First-principles data

G0W0 with the Bethe-Salpeter equation (from r²SCAN) gives PbMg31Zn8O40 (I4/m) a G0W0-BSE energy of the first direct exciton of 3.92 eV and a calculated exciton binding energy E_b accounted for in the optical band gap of 0.40 eV.
HSE06 gives ZrCuSiAs-type LaZnAsO a calculated smallest direct gap of 1.29 eV. When LaZnAsO (P4/nmm) is measured, the band gap is 1.5 eV (tetragonal ZrCuSiAs-type, quoted from earlier work).
r²SCAN predicts that Fe3Pd8 intermetallic (C2/m) has a ΔE_f of -0.15 eV per atom.
PBEsol predicts that LaB2C (R-3m) has a G of 102 GPa and an E of 250 GPa.
r²SCAN gives Rh5Pd3Sn2 intermetallic (R-3m) a G of 74 GPa and an E of 198 GPa.
r²SCAN gives gallium aluminum antimonide (Ga3Al4Sb7) (Imm2) a hydrogenic donor binding energy of 15.4 meV, an a_B* of a hydrogen-like donor of 34.2 Å and an ε_static (point-charge screening) of 13.4.
r²SCAN+rVV10 predicts that a neutral O vacancy (VO) in sodium lithium bismuth oxide (Na2LiBiO4) (P42/mnm) has a vacancy-induced change in total magnetic moment of 0.00 μB.
r²SCANh predicts that LiSr3AlSb2Se2 (P2/m) has a calculated smallest direct gap of 1.38 eV, a mass density of 4.42 g/cm3 and a formation energy with respect to competing phases of 5 meV atom⁻¹.
HSE06 gives Rb3MgRh3Sn3O14 (P1) a calculated smallest direct gap of 1.00 eV.
r²SCAN predicts that silicon mononitride (P-3m1) has a mass density of 2.77 g/cm3 and an E_coh of 5.53 eV per atom. Experimentally, SiN (phase not stated) has a density of 3.17 g/cm³ (silicocyanogen, (Si2N2)x).
r²SCAN gives platinum copper germanide (Pt14CuGe) (P4/mmm) a magnetic moment per atom of 0.00 Bohr magnetons per atom.
r²SCAN gives Rh2TiIn (P4/mmm) a mass density of 9.82 g/cm3, a formation energy with respect to competing phases of 109 meV atom⁻¹, an E_coh of 5.16 eV per atom and a D(E_F) of 0.72 per eV per atom.
r²SCAN+rVV10 predicts that the (11-26) facet of AuHg2 intermetallic (P63/mmc) (remark: perhaps lowered by a distortion) has a specific surface energy of 0.51 J m-2.
r²SCAN predicts that the (010) facet of iridium palladium antimonide (IrPd4Sb5) (C2/c) has a work function Φ of 4.60 eV.
r²SCAN+rVV10 gives CuAu-ordered copper indium ditelluride (P-4m2) a ΔE_f of -0.33 eV per atom. Measurements on CuInTe2 (I-42d) find a formation enthalpy of -107.1 kJ/mol.
r²SCAN gives calcium lanthanum tantalum nitride (CaLaTa4N8) (Amm2) an atomic volume of 12.1 A^3/atom.
r²SCAN+rVV10 predicts that InSb4Te7 (P-3m1) has a mass density of 6.43 g/cm3, a formation energy with respect to competing phases of 19 meV atom⁻¹, an E_coh of 2.78 eV per atom and a D(E_F) of 0.26 per eV per atom.
r²SCAN predicts that KNaB2Te2O10 (Pna21) has a mass density of 4.40 g/cm3, a formation energy with respect to competing phases of -7 meV atom⁻¹ and an E_coh of 4.73 eV per atom.
r²SCAN+rVV10 predicts that nickel gallium antimonide (Ni3GaSb) (P-6m2) has a mass density of 8.91 g/cm3, a formation energy with respect to competing phases of -7 meV atom⁻¹, an E_coh of 4.43 eV per atom and a D(E_F) of 0.45 per eV per atom. In the lab, Ni3GaSb (ε, hexagonal, P63/mmc) shows a density of 8.56 g/cm³ (calculated from lattice parameters, X-ray density).
r²SCAN+D4 gives Ta16SiSe8 (P4mm) a magnetic moment per atom of 0.00 Bohr magnetons per atom.
r²SCAN gives the RbBa2Sr2Ca2H5S4(11-2) surface (C2/m) a specific surface energy of 0.40 J m-2.
r²SCAN predicts that Rh8Cu3 (R-3m) has a bulk elastic modulus of 243 GPa.
r²SCAN gives interstitial Cu in Cd14SnSe16 (Cm) a change in cell volume induced by one extra copper atom of 16.0 Å³ and a ΔM_tot of the cell on adding one Cu atom of 0.00 μB.
vdW-DF3-opt2 gives mercury amide chloride (Pmma) a ΔE_f of -0.41 eV per atom.
r²SCAN gives the (111) surface of MgZr3N (Pm-3m) a work function Φ of 4.23 eV.
LDA gives LaThNiN (Cmcm) a ΔE_f of -1.00 eV per atom.
r²SCAN predicts that hafnium iridium nitride (Hf2IrN2) (I4/mmm) has a magnetic moment per atom of 0.00 Bohr magnetons per atom.
derived from HSE06, and from the study of a defect (r²SCAN, against HSE06's band edges) gives interstitial H (H_{i}) in magnesium zinc oxide (Mg4Zn3O7) (I4/mmm) a formation energy of H⁺ with the Fermi level at the H donor level of 3.55 eV.
r²SCAN+rVV10 gives ZnVO3F (Pca21) an atomic volume of 10.2 A^3/atom.
r²SCAN predicts that GaTaF6 (Ia-3) has a bulk elastic modulus of 21 GPa.
r²SCAN predicts that a neutral N vacancy in Be24C9N4 (I4/m) has a vacancy-induced change in total magnetic moment of 0.00 μB.
r²SCAN predicts that the (10-13) facet of YZrOs4 intermetallic (P63mc) has a specific surface energy of 2.48 J m-2.